Calculated properties

DFT (PBEsol) predicts that a (110)-oriented B2 NiAl surface (4.0 Å film) has a nearest-neighbor distance averaged over all atoms of 2.454 Å, a slab thickness between the outermost nuclei of 2.198 Å and a minimum distance between any two atoms of 2.454 Å.
DFT (PBE) predicts that a neutral Al vacancy in alpha-NaAlO2 in R-3m (under +1.2% of biaxial strain in the (0001) plane (on the ordered crystal's own axes), 28-atom cell, from the pure elements) has a ΔE$_f$ of 11.2 eV.
r2SCAN meta-GGA predicts that a (001)-oriented anatase HfO$_2$ surface in I4$_1$/amd, tetragonal (13.1 Å film) (remark: doubtful: it includes the strain energy of another functional's geometry) has a surface energy γ of 1.4 J/m^2.
DFT (PBE) gives Ta2NbVN4 in Cm a unit cell dimension a of 5.822 Å, a length of lattice vector b of 5.672 Å and a unit-cell parameter c of 5.821 Å.
vdW-DF-C09 predicts that a (001)-oriented Ni$_3$In$_2$Bi$_2$ surface in C2/m, monoclinic (15.4 Å film) has a surface energy γ of 1.1 J/m^2.
MACE-MPA-0 (machine-learned potential) predicts that As incorporated on the S sublattice (As$_{\mathrm{S}}$) (next to 3 Zr) in ZrVS$_4$ in P-6m2, hexagonal (under +1% of biaxial strain in the (0001) plane, 1 in 16) (remark: doubtful: it includes the strain energy of another functional's geometry) has a substitution energy E$_{sub}$ of 1.9 eV.
HSE06@PBE gives a film with its surfaces parallel to the (001) planes of MgS (about 10 Å thick, with Sn for the outermost Mg) an ionization potential (IP) of 4.7 eV.
WC+SOC predicts that body-centered tetragonal In has a N(E) within ~0.2 eV of E$_F$ of 0.433 states/eV per atom and an average Fermi velocity of 14.87 10⁵ m/s.
PBE+D3(BJ) gives a (11-20)-oriented CuPt-ordered InAs$_{0.5}$Sb$_{0.5}$ surface (8.8 Å film) a CBM depth below vacuum of 3.9 eV.
DFT (PBE) predicts that a (100)-oriented RuPdGe$_2$ surface in P2$_1$, monoclinic (4.9 Å film) has a surface energy γ of 0.9 J/m^2.
DFT (PBE) gives L10 FePd a net magnetic moment μ of 1.6 μB/atom. In the lab, FePd (alloy, Fm-3m) shows a saturation moment per atom of 1.685 μB (magnetic induction).
DFT (PBEsol) predicts that a (100)-oriented beta-GaAlO$_3$ surface (17.9 Å film) (remark: doubtful: it includes the strain energy of another functional's geometry) has a surface energy γ of 0.6 J/m^2.
DFT (PBEsol) predicts that the neutral O self-interstitial (O$_{\mathrm{i}}$) in Ba$_3$ZrTi$_2$O$_9$ in P-3m1, trigonal (30-atom cell) has a total magnetization of the cell of 2 μ_B and a max. atomic spin moment m$_s$ of 1.047 μ_B.
rev-vdW-DF2 gives GeSb$_2$Te$_4$ in R3m, rhombohedral a mean atomic volume of 31 Å³ per atom.
DFT (PBEsol) gives a neutral Cu vacancy (VCu) (8-fold site) in CaCu$_5$ in P6/mmm, hexagonal (36-atom cell, Ca-rich) a ΔE$_f$ of 1.1 eV.
DFT (PBEsol) predicts that Bi incorporated on the Si sublattice (BiSi) (site 3 of 3) in PbSi$_3$C$_4$ in P3m1, trigonal (1 in 12) has a unit cell dimension a of 3.276 Å, a unit-cell parameter c of 10.83 Å, a mean dopant-site bond length (CN = 4) of 2.215 Å and a lattice volume change on a per-atom basis of 3.926 %.